First-principles data

compound  space group  system  method  remark  result  observed
CrMo2O6  P42/mnm  -  r2SCAN+U  -  volume 11 Å³ per atom  -
CuAu-I-type MnIr  -  -  DFT (r2SCAN)  -  volume 14 Å³ per atom  volume = 13.53 Å³/atom (diffraction)
hafnium digermanide (HfGe2)  P6222  -  DFT (PBEsol)  -  formation energy -0.5 eV per atom  -
Zn7Ge(SH)12Cl4  C2  -  hybrid DFT (HSE06)  -  calculated least direct gap 4.41 eV; calculated band gap with spin-orbit coupling 4.39 eV  -
Ru3OsP4  Pm  (011) surface plane  DFT (r2SCAN)  -  adsorption energy of whole H2 in r2SCAN -0.39 eV  -
Zr2Ge3Te  Cmcm  -  DFT (r2SCAN)  -  density 6.92 g/cm³; energy above competing phases -2 meV/atom; cohesive energy 4.98 eV/atom; states at Fermi level 0.23 per eV per atom  -
Ni3AuN  Pm-3m  -  OFR2  -  formation energy -0.1 eV per atom  -
Sc5InN5  P4/mmm  -  DFT (r2SCAN)  -  net magnetic moment 0.0 μB per atom  -
NiPt3  R-3m  -  DFT (r2SCAN)  the magnetic order is undecided  net magnetic moment 0.4 μB per atom  -
LiMgNiZn3  R3m  (10-11) surface  RPBE  on the NiZn2 side of (10−11), nearest to Ni  barrier to splitting gaseous H2 in RPBE 0.18 eV  -
V2SiO4  Fd-3m  (100) surface plane  r2SCAN+U  -  surface energy 1.8 J/m²  -
SrPbSIF  P4/nmm  interstitial H  r2SCAN, against HSE06's band edges  -  defect's donor level, below the conduction-band bottom 0.94 eV; defect's acceptor level, above the valence-band top 1.23 eV; defect's deepest level, from the nearer band edge 0.94 eV; formation energy of interstitial H⁺ at the valence-band top 0.28 eV  -
Nb2HgC  P-3m1  (0001) surface plane  DFT (r2SCAN)  on (0001), nearest to Hg  barrier to splitting gaseous H2O in r2SCAN 1.34 eV; barrier to splitting adsorbed H2O in r2SCAN 1.55 eV; transition-state energy for splitting H2O in r2SCAN 1.34 eV  -
Al5O8  P63mc  -  DFT (r2SCAN)  -  bulk modulus 200 GPa  -
BiCmV6O18  P1  -  DFT (r2SCAN)  the magnetic order is undecided  largest atomic moment 6.46 μB; magnetisation 0.20 T; lead of parallel spins over the best other order 0.0 meV per magnetic atom  -
Ca7SnGe8F48  R3  -  DFT (r2SCAN)  -  volume 14 Å³ per atom  -